Computed values

With GGA-PBEsol, we obtain for KLi2P (R3m) a volume of 23.2 Å³ per atom. With GGA-PBEsol, we obtain for Li2Al2SSe3 (C2) (remark: without LO-TO splitting) a highest zone-center phonon of 411 cm⁻¹. With r²SCAN, we obtain for monoclinic Ga$_{2}$Al$_{2}$PSb$_{3}$ (Cm) (remark: without LO-TO splitting) a highest zone-center phonon of 359 cm⁻¹. Calculations on ordered Rb₀.₂₅K₀.₇₅NaS (I4mm) with MACE-MPA-0 (machine-learned potential) yield a bulk modulus of 25 GPa. With r²SCAN, we obtain for CaTaIr2Al (I-4m2) (on the lattice of CaZrIr2Al) a mean distance to the nearest neighbour of 2.724 Å and a mean distance from the Ta site to its 4 nearest neighbours of 2.587 Å. Calculations on LaNbO4 (P4/nbm) with evGW@r²SCAN yield a calculated band gap of 6.27 eV. Experiment gives LaNbO4 (monoclinic fergusonite, C2/c) a band gap of 4.35 eV (powder, UV-vis diffuse reflectance). With r²SCAN+rVV10, we obtain for rhombohedral Cd$_{4}$Zn$_{3}$S$_{5}$Te$_{2}$ (R3m) a formation energy of -0.71 eV per atom. With PET-MAD-S 1.6 (machine-learned potential), we obtain for Ca2PdCuAl4 (Amm2) a lowest optical phonon at the zone centre (negative if imaginary) of 109.1 cm⁻¹. Calculations on tetragonal cobalt disilicide (I4/mcm) (pressurized to 3 GPa) with optB88-vdW (remark: without LO-TO splitting) yield a highest zone-center phonon of 419 cm⁻¹. With PET-MAD-S 1.6 (machine-learned potential), we obtain for trigonal Ta$_{2}$TiSi$_{2}$C$_{5}$ (P3m1) a lowest optical phonon at the zone centre (negative if imaginary) of 76.81 cm⁻¹. With PET-MAD-S 1.6 (machine-learned potential), we obtain for orthorhombic InAl$_{2}$N$_{3}$ (Imm2) (+1% isotropic strain within the (010) plane) an energy relative to the unstrained cell of 3.008 meV/atom and a mean in-plane stress, positive in tension of 3.945 GPa. Calculations on rhombohedral CdPbTe$_{2}$ (R3m) with GGA-PBEsol yield an electron effective mass of 0.44 electron masses. With HSE, we obtain for cubic Cs$_{2}$SrCaH$_{6}$ (Fm$\bar{3}$m) a lowest optical phonon at the zone centre (negative if imaginary) of 54.72 cm⁻¹. Calculations on tetragonal Sr$_{4}$PtAu (P4/mmm) with r²SCAN yield a formation energy of -0.63 eV per atom. Calculations on cubic ScAgZn$_{2}$ (Fm$\bar{3}$m) with SevenNet-l3i5 (machine-learned potential) yield a volume of 17.0 Å³ per atom. With GGA-PBEsol, we obtain for intermetallic CdLaZnIn₂ (I4̄m2, no. 119) (remark: without LO-TO splitting) a highest zone-center phonon of 189 cm⁻¹. With r²SCAN, we obtain for wurtzite cadmium sulfide (+1.5% isotropic strain within the (11$\bar{2}$0) plane) an energy relative to the unstrained cell of 2.564 meV/atom and a mean in-plane stress, positive in tension of 1.224 GPa. With HSE, we obtain for tetragonal Rb$_{2}$HfCl$_{4}$Br$_{2}$ (I4/m) a calculated band gap of 5.11 eV. With PET-OMat-S (machine-learned potential), we obtain for Ca2PdAu (Fm-3m) a formation energy of -0.74 eV per atom. With mBJ, we obtain for tetragonal CsNaHgTe$_{2}$ (I$\bar{4}$m2) a hole mass (harmonic mean over directions) of 0.456 m_e. With r²SCAN, we obtain for monoclinic CdPb$_{2}$SnTe$_{4}$ (P2/m) a volume of 32.4 Å³ per atom. Calculations on Ba₄Au₂CuAgAs₄ (Imm2) with r²SCAN yield a formation energy of -1.01 eV per atom. Calculations on K3AlP2 (Ibam) (+2.4% biaxial strain in the (001) plane, other dimensions held) with DSH yield a calculated smallest direct gap of 1.829 eV. With HSE, we obtain for rhombohedral YSbO$_{3}$ (R3m) a calculated band gap of 4.79 eV.